## rhombohedral TaNbCN [#166], +2.4% uniaxial strain along [0001]
PET-OMat-S (machine-learned potential) results
volume per atom: 11.3 Å³ per atom

## rhombohedral Pb4ZnSe5 [#166]
PET-MAD-S 1.6 (machine-learned potential) results
volume per atom: 27.1 Å³ per atom

## monoclinic Zn2SSe [#8], -0.5% uniaxial strain along [100]
MACE-MPA-0 (machine-learned potential) results
volume per atom: 22.0 Å³ per atom

## orthorhombic Ir5Ga3 [#65]
r²SCAN results
volume per atom: 14.2 Å³ per atom

## InGaAl5P7 [R3m], +2% biaxial strain in the (0001) plane
r²SCAN results
volume per atom: 21.8 Å³ per atom

## monoclinic Mg2CdSn3O6 [#8]
HSE results
volume per atom: 17.4 Å³ per atom

## tetragonal TaRu [#123], at 8 GPa
LAK results
volume per atom: 15.9 Å³ per atom
experiment: TaRu (P4/mmm) at ambient pressure: volume = 15.37 Å³/atom (diffraction)

## orthorhombic Zr4TiTaN6 [#38], -1% biaxial strain in the (100) plane
PET-MAD-S 1.6 (machine-learned potential) results
volume per atom: 11.2 Å³ per atom

## Ni3Au2AgPb2 [Amm2]
PET-OMat-S (machine-learned potential) results
volume per atom: 18.8 Å³ per atom

## Ti3ZrBi2P2 [P-6m2], at 10 GPa
MACE-MPA-0 (machine-learned potential) results
volume per atom: 18.2 Å³ per atom

## monoclinic Ba2Sr2PbGeS8 [#6]
PET-OMAD-S+D3(BJ) (machine-learned potential) results
volume per atom: 25.6 Å³ per atom

## rhombohedral PbB2HfO6 [#148]
LAK results
volume per atom: 12.4 Å³ per atom